Calculated properties

tetragonal Al2CuIr [P4/mmm, tetragonal] by MACE-MPA-0 (machine-learned potential) → shear modulus (Hill average) 68.00 GPa, Young's modulus (Hill average) 181.1 GPa, elastic constant C11 223.7 GPa, elastic constant C12 154.4 GPa, elastic constant C13 150.4 GPa, elastic constant C33 254.6 GPa
orthorhombic Cr2O3S3 [Cmm2, orthorhombic], on the lattice of Mo2O3S3 by PBE+D3(BJ) (remark: doubtful) → density of states within about 0.2 eV of the Fermi level 0.177 states/eV per atom
trigonal MgSe3Zn2 [P3m1, trigonal], at 2 GPa by PBE → lattice constant a 4.062 Å, lattice constant c 9.992 Å, density 4.559 g/cm³, mean distance to the nearest neighbour 2.470 Å, mean distance from the Se site to its 4 nearest neighbours 2.491 Å
4H-CSi, +1.5% biaxial strain in the (0001) plane by PBE → volume 10.8 Å³ per atom [experiment: unstrained CSi (24-layer polytype, R3m): volume = 10.37 Å³/atom (diffraction)]
orthorhombic CoFe3 [Cmmm, orthorhombic], -3% uniaxial strain along [010] by SevenNet-l3i5 (machine-learned potential) → volume 11.2 Å³ per atom
rhombohedral In2STe [R-3m, rhombohedral] by r2SCAN → lattice constant a 4.217 Å, lattice constant c 20.42 Å, density 6.168 g/cm³, mean distance to the nearest neighbour 2.924 Å
tetragonal O4SiSn [I41md, tetragonal], on the lattice of GeSiO4 by PBEsol → calculated band gap 4.26 eV
rhombohedral C2CdCoO6 [R-3, rhombohedral] by PBE+U → lattice constant a 4.856 Å, lattice constant c 15.85 Å
NiSi2 [Fm-3m] by LDA → volume 12.8 Å³ per atom [experiment: volume = 13.17 Å³/atom (diffraction)]
trigonal GaInP2 [P3m1, trigonal] by GW (G₀W₀@PBE) → calculated band gap 1.38 eV [experiment: Ga0.5In0.5P (alloy, F-43m): band gap = 1.9 eV (298 K, direct, random alloy (disordered Ga/In))]
orthorhombic Hf2O8SiZr [Amm2, orthorhombic] by PBE → calculated smallest direct gap 3.507 eV
tetragonal Al2BaHfO6 [P4/mmm, tetragonal] by PBE → mean electron mass 0.54 electron masses